Simulation summary

tetragonal Ta₂WGe₂ (P4/mbm), -3% biaxial strain in the (001) plane
functional: r²SCAN
lattice parameter a: 6.484 Å
c: 3.720 Å
mass density: 14.67 g/cc
average nearest-neighbor distance ⟨dNN⟩: 2.542 Å
shortest W–X distance (X in the first shell): 2.520 Å
longest center-to-vertex distance in the W coordination polyhedron: 2.520 Å

orthorhombic Fe₂Ni₂OsIr₇ (Cmm2)
functional: PET-OMat-S (machine-learned potential)
remark: without LO-TO splitting
ω_max(Γ): 249 cm⁻¹

brannerite UTi₂O₆
functional: OFR2
remark: doubtful: it includes the strain energy of another functional's geometry
ΔHf: -3.26 eV per atom
experimental value: formation enthalpy -2978 kJ/mol (for the composition U₀.₉₇Ti₂.₀₃O₆, at 298 K, by oxide melt solution calorimetry)

sigma-Ta₂Al (P4₂/mnm), +1% uniaxial strain along [100], other dimensions held
functional: PET-MAD-S 1.6 (machine-learned potential)
energy relative to the unstrained structure: 1.537 meV/atom
uniaxial stress σ (positive in tension): 2.913 GPa

orthorhombic Tilden's reagent (Pnma), at 3 GPa
functional: rVV10
computed Eg (direct): 1.434 eV

LuAsO3 (R3m)
functional: DFT-LDA
C33: 75.31 GPa
C44: 21.77 GPa
VRH Poisson's ratio: 0.364
longitudinal wave velocity of the polycrystalline aggregate: 4.358 km/s
transverse sound velocity vt of the polycrystalline aggregate: 2.014 km/s
θD^el: 269.9 K

monoclinic TaTiNbMo₃ (Cm)
functional: r²SCAN
computed band gap: 0.00 eV

rhombohedral Pt₂Se₃ (R3̄m), -3% biaxial strain in the (0001) plane
functional: BEEF-vdW
mean atomic volume: 21.9 Å³/atom

Ba3SrGe2O8 (Amm2)
functional: rigid-ion Morse (force field)
modulus of rigidity (Hill average): 47.96 GPa
modulus of elasticity (Hill average): 125.5 GPa
VRH Poisson's ratio: 0.309
longitudinal wave velocity of the polycrystalline aggregate: 5.196 km/s
transverse sound velocity vt of the polycrystalline aggregate: 2.734 km/s
θD^el: 375.1 K

tetragonal Fe₈Li₃ZnGe₄ (I4/mmm)
functional: GGA-PBEsol
mass density: 7.149 g/cc
average nearest-neighbor distance ⟨dNN⟩: 2.448 Å
lattice parameter a: 6.054 Å
c: 10.44 Å
⟨d⟩ from the Fe site to its 14 NNs: 2.672 Å

Pb2ZnSe2Te (I-4m2)
functional: SevenNet-0 (machine-learned potential)
C11: 37.91 GPa
C12: 22.28 GPa
C13: 32.44 GPa
C33: 55.28 GPa
C44: -3.14 GPa

triclinic Pd₂Cu₁₃ (P1̄), +3% biaxial strain in the (001) plane
functional: r²SCAN
computed band gap: 0.00 eV

MgSnBi2 (P4/mmm)
functional: MS-B86bl
ΔHf: -0.04 eV per atom

cubic Rh₇Al (Fm3̄m)
functional: r²SCAN
average DOS within approximately ±0.2 eV of the Fermi level: 0.944 states/eV per atom

monoclinic In₃Al₂N₃As₂ (Cm)
functional: WC
average DOS within approximately ±0.2 eV of the Fermi level: 0.072 states/eV per atom

ZrSiO4 (I41/amd), +1% biaxial strain in the (110) plane
functional: HSE
computed band gap: 6.45 eV
experimental value: unstrained ZrSiO4 (body-centred tetragonal, I41/amd): band gap 6.5 eV (approximate)